Calculated properties

cubic double perovskite barium yttrium niobate, under biaxial strain of -0.5% in the (111) plane by HSE06@PBE → calculated minimum direct band gap 4.815 eV [measured: unstrained Ba2YNbO6 (Fm-3m): band gap 3.8 eV (powder, diffuse reflectance)]
cubic GeTe in Fm-3m by DFT-PBEsol (remark: doubtful: the gap is so narrow that the bands may be crossed or inverted) → calculated minimum direct band gap 0.133 eV
GeSiO4 in Cmmm, no. 65 by SCAN → calculated minimum direct band gap 3.845 eV
ZrHf3N4 in C2/m, no. 12, uniaxially strained by +2% along [001], zero transverse strain by DFT-PBEsol → average distance from each atom to its closest neighbor 2.249 Å, shortest Hf–neighbor distance in the first coordination shell 2.232 Å, longest Hf–X distance (X = first-shell neighbor) 2.274 Å
As4Ga3AlN8 in P3m1, no. 156, same cell size and shape as In4Ga3AlN8 by DFT-PBEsol → mean density of states in a window of roughly ±0.4 eV centred on E_F 0.194 states/eV per atom
L12 FeNi3 in Pm-3m, no. 221, at a pressure of 5 GPa by WC → total magnetic moment per atom 1.18 μB per atom [measured: FeNi3 (Cu3Au type, Pm-3m) at ambient pressure: saturation moment per atom 1.2 μB (ordered, approximate)]
Al7Fe5Tm in Imm2, no. 44 by DFT-PBE → cell volume per atom 14.3 Å3/atom
PtNiGeSi in Pmn21 by revTPSS → calculated band-gap energy 0.00 eV